We ran r2SCAN+rVV10 on Al₂MoNb [P4/mmm, No. 123] (at the lattice parameters of TiNbAl₂) and found that its mean density of states in a window of roughly ±0.2 eV centred on EF is 0.655 states/eV per atom, its free-carrier plasma energy averaged over all directions is 6.585 eV, its basal-plane Drude plasma energy ħω_p is 6.763 eV, its intraband plasma energy for polarisation parallel to the c axis is 6.213 eV, its (ρλ)_avg over directions is 8.048 10⁻¹⁶ Ω m² and its basal-plane ρλ is 7.348 10⁻¹⁶ Ω m².
We ran HSE06 hybrid DFT on MgO₄Zn₃ [Pm, No. 6] and found that its calculated energy gap is 3.04 eV. When MgO4Zn3 (alloy, P63mc) is measured, the band gap is 3.83 eV (film, optical absorption).
We ran r2SCAN meta-GGA on Mg₅Sr [P6/mmm, No. 191] (at the lattice parameters of SrIn₅) and found that its mean density of states in a window of roughly ±0.2 eV centred on EF is 0.464 states/eV per atom, its free-carrier plasma energy averaged over all directions is 5.017 eV, its basal-plane Drude plasma energy ħω_p is 4.808 eV, its intraband plasma energy for polarisation parallel to the c axis is 5.411 eV, its (ρλ)_avg over directions is 14.95 10⁻¹⁶ Ω m² and its basal-plane ρλ is 16.05 10⁻¹⁶ Ω m².
When Sr2CdAsSb [Cmc21] (+1.5% biaxial strain in the (010) plane, other dimensions held) is calculated with PET-OMat-S (machine-learned potential) (remark: without LO-TO splitting), the highest-frequency Γ mode without LO–TO splitting is 151 cm^-1.
When MgSeTe₄Zn₄ [R3m, No. 160] (at 2 gigapascals) is calculated with r2SCAN meta-GGA (remark: without LO-TO splitting), the highest-frequency Γ mode without LO–TO splitting is 311 cm^-1.
We ran optB86b-vdW on AgAuInPd [I4̄m2, No. 119] (biaxial ε∥ = -2.4%, (100) plane) and found that its calculated energy gap is 0.00 eV.
We ran r2SCAN+D3(BJ)-ATM on InGaSTe2 [Cc] and found that its cell volume per atom is 31.1 Å³ per atom.
We ran HSE06 hybrid DFT on Pd₂Ta₃ [I4/mmm, No. 139] (biaxial ε∥ = -2%, (001) plane) and found that its calculated energy gap is 0.00 eV.
We ran PET-OMAD-S (machine-learned potential) on AgAl₂V [P4/mmm, No. 123] and found that its formation energy is -0.17 eV per atom.
We ran PET-OMat-S (machine-learned potential) on NaAgSe [F-43m] and found that its B0 is 37 GPa.
When SiV₅ [Cmmm, No. 65] (at 3 gigapascals) is calculated with DFT (PBEsol), the softest optical mode frequency at q = 0 (negative if unstable) is 139.8 cm^-1.
When Ag₃Au [P6₃/mmc, No. 194] is calculated with DFT (PBEsol), the room-temperature resistivity is 2.8 uOhm cm.
When Zr2Cr3Ir [R-3m] (on the lattice of Zr2V3Ir) is calculated with SevenNet-l3i5 (machine-learned potential) (remark: without LO-TO splitting), the highest-frequency Γ mode without LO–TO splitting is 268 cm^-1.
We ran DFT (PBEsol) on Ca₃CuSr [Pm3̄m, No. 221] and found that its softest optical mode frequency at q = 0 (negative if unstable) is 49.83 cm^-1, its total EPC strength λ is 0.121 and its electron MFP at room temperature is 17.11 nm.
We ran DFT (PBEsol) on Cs₃La₃STe₅ [Cm, No. 8] and found that its static dielectric constant is 13.0.
When Cd3Hg2S4Te [Imm2] (-3% biaxial strain in the (100) plane) is calculated with HISS+SOC, the calculated energy gap is 1.00 eV.
We ran PET-MAD-S 1.6 (machine-learned potential) on AgAuPd₂Sc₂ [Amm2, No. 38] and found that its softest optical mode frequency at q = 0 (negative if unstable) is 27.34 cm^-1.
When wurtsalt ZnZrN2 [P3m1] (-1.5% biaxial strain in the (0001) plane) is calculated with HSE06 hybrid DFT, the calculated lowest direct bandgap is 3.761 eV.
We ran optB86b-vdW on Al₃InSb₄ [Cm, No. 8] and found that its calculated energy gap is 0.87 eV.
When SSiTe [R3̄m, No. 166] (biaxial ε∥ = -1.5%, (0001) plane) is calculated with rVV10, the softest optical mode frequency at q = 0 (negative if unstable) is 22.04 cm^-1.
We ran rev-vdW-DF2 on Ga₃Mg₂SiY₆ [I4mm, No. 107] (biaxial ε∥ = -1.6%, (001) plane) and found that its mean density of states in a window of roughly ±0.4 eV centred on EF is 0.683 states/eV per atom.
We ran HSE06 hybrid DFT on N₃Na [C2/m, No. 12] and found that its cell volume per atom is 14.9 Å³ per atom.
When Mo2Si3C5 [R3m] (+2% biaxial strain in the (0001) plane, other dimensions held) is calculated with DFT (PBEsol), the softest optical mode frequency at q = 0 (negative if unstable) is 76.16 cm^-1.
When Ba₂BiCd₆Sb [Amm2, No. 38] is calculated with DFT (PBEsol), the softest optical mode frequency at q = 0 (negative if unstable) is 30.31 cm^-1.
We ran DFT (PBEsol) on Cd4AsP7 [P2] and found that its polycrystalline transverse sound velocity is 2.397 km s⁻¹ and its Debye characteristic temperature from elastic data is 283.6 K.
We ran PET-OMat-S (machine-learned potential) on Cd₂MgO₃ [P3̄m1, No. 164] (biaxial ε∥ = -1.5%, (0001) plane) and found that its E_strained − E_unstrained is 4.136 meV/atom and its avg. in-plane stress (+ = tension) is -3.685 GPa.
When Al₂PSb [Pmc2₁, No. 26] (at 4 gigapascals) is calculated with r2SCAN meta-GGA, the cell volume per atom is 23.4 Å³ per atom.
We ran DFT (PBEsol) on CsS₂Y [R3̄m, No. 166] and found that its cell volume per atom is 27.9 Å³ per atom.
When MoSb₄V [Cm, No. 8] is calculated with TM, the cell volume per atom is 20.4 Å³ per atom.
When CuIn₃IrTi₃ [P6̄, No. 174] is calculated with DFT (PBEsol), the B0 is 124 GPa.
We ran PET-OMAD-S (machine-learned potential) on ClN₂Sr₂ [C2/c, No. 15] and found that its softest optical mode frequency at q = 0 (negative if unstable) is 86.91 cm^-1.
When Ga₂MgO₆Si [I4/m, No. 87] is calculated with HSE06 hybrid DFT (remark: doubtful: it includes the strain energy of another functional's geometry), the formation energy is -1.91 eV per atom.